First-principles data

2H-Si0.5Ge0.5 | PET-OMAD-S (machine-learned potential) | volume per atom: 21.2 Å³/atom
In2GeSiO7 (Cm) | PET-OMAD-S (machine-learned potential) | volume per atom: 12.5 Å³/atom
LiMg2Pt (Fm-3m), biaxially strained by -1% in the (001) plane | PET-OMAD-S (machine-learned potential) | volume per atom: 16.0 Å³/atom
SnGeSb2Te5 (R3m), biaxially strained by -1.2% in the (0001) plane | r2SCAN+rVV10 | volume per atom: 31.4 Å³/atom
Sn3S4Se2 (Cm), -0.75% biaxial strain in the (001) plane | PET-OMAD-S+D3(BJ) (machine-learned potential) | volume per atom: 21.8 Å³/atom
CaZn2Sb2 (P-3m1), under 6 GPa | PET-OMat-S (machine-learned potential) | volume per atom: 23.4 Å³/atom; vs measured: CaZn2Sb2 (P-3m1) at ambient pressure: volume = 25.50 Å³/atom (diffraction)
BaSr2Zr3O9 (P-3m1) | DFT-PBE | volume per atom: 14.7 Å³/atom
HfZrS2Se2 (C2), C2 ordering, 67% unlike pairs | DFT-PBE | volume per atom: 32.7 Å³/atom
Pb2HfTiO6 (P4mm), -2% biaxial strain in the (001) plane | DFT-PBEsol | volume per atom: 13.2 Å³/atom
Pd4SiGe (P-6m2) | DFT-PBEsol | volume per atom: 14.2 Å³/atom
ordered CdS0.8Se0.2 (R3m) | DFT-PBEsol | volume per atom: 25.5 Å³/atom
Au4Pd5Sn3 (P3m1) | DFT-PBEsol | volume per atom: 16.9 Å³/atom
WTaS3Te (P3m1) | rev-vdW-DF2 | volume per atom: 20.6 Å³/atom
Ag2NiSn (Fm-3m), under 3 GPa | r2SCAN+rVV10 | volume per atom: 16.1 Å³/atom
WMo2S6 (Cm), +1.5% uniaxial strain along [010] | GFN1-xTB (tight binding) (remark: doubtful: it relaxed to a cell whose proportions differ from the given one's by over 8%) | volume per atom: 17.5 Å³/atom
Pt2Si3 (P63/mmc), -0.75% biaxial strain in the (0001) plane | revPBE | volume per atom: 16.2 Å³/atom
ordered Sn1.5Si3.5C (P3m1), under 4 GPa | DFT-PBE | volume per atom: 20.6 Å³/atom
ordered Sn0.125Si0.875 (R3) | DFT-PBE | volume per atom: 19.9 Å³/atom
rutile GeO2 (P42/mnm) | DFT-r2SCAN | volume per atom: 9.3 Å³/atom; vs measured: volume = 9.26 Å³/atom (diffraction)
PdCuIn4 (I422) | MACE-MPA-0 (machine-learned potential) | volume per atom: 20.5 Å³/atom
Ta2Mo2O11 (R-3m), +2.25% axial strain in the [11-20] direction | PET-OMat-S+D3(BJ) (machine-learned potential) | volume per atom: 15.7 Å³/atom
MgPtTiO4 (Imma), -1% axial strain in the [001] direction | MACE-MPA-0 (machine-learned potential) | volume per atom: 12.1 Å³/atom
Fe2Co3Pt7Mn2 (P4mm) | DFT-PBEsol | volume per atom: 13.4 Å³/atom
GePbC2 (R3m) | MACE-MPA-0 (machine-learned potential) (remark: doubtful: it relaxed to a cell whose proportions differ from the given one's by over 8%) | volume per atom: 17.1 Å³/atom